compound; symmetry; case; functional; remark; result; measured
Ba3BAsO3; P63/mmc; Cu_i⁰, 32-atom cell; DFT-r2SCAN; doubtful; "M_tot per cell 0.200 μB; maximum site-projected spin moment 0.032 μB"; -
CoCu3; R-3m; (11-20) surface, 7.5 Å film; MACE-MPA-0 (machine-learned potential); -; specific surface energy 1.7 J m-2; -
GaS; P-6m2; sheet, 4 layers; HSE06@PBE; -; ionization potential 6.2 eV; GaS (P63/mmc): ionisation energy = 6.5 eV (ultraviolet photoemission in ultrahigh vacuum)
PbSO3; -; atomically thin sheet; DFT-r2SCAN; -; ionization potential 5.9 eV; -
sinoite (Si2N2O); -; Al_Si, 1 in 12; DFT-r2SCAN; -; "a 8.960 Å; lattice parameter b 5.529 Å; unit-cell parameter c 4.896 Å; average of the 4 shortest interatomic distances from the doping site 1.807 Å; ΔV/V (per-atom volumes) 2.141 %"; -
PtPdZn2; Pmmm; (110) surface, 8.7 Å film; DFT-PBE; doubtful: it includes the strain energy of another functional's geometry; specific surface energy 1.1 J m-2; -
V3Si; P42/mmc; Ta substituting for V (next to 4 Si and 10 V), under +1.5% of biaxial strain in the (001) plane, 16.7% Ta; DFT-PBE; doubtful; density of states N(E) averaged over approximately EF ± 0.4 eV 1.097 states/eV per atom; -
TaSiC2; P3m1; P_C (next to 3 Si and 1 Ta), 5.56% P; DFT-PBEsol; -; "a 3.215 Å; unit-cell parameter c 5.566 Å; average of the 4 shortest interatomic distances from the doping site 2.301 Å; ΔV/V (per-atom volumes) 2.165 %"; -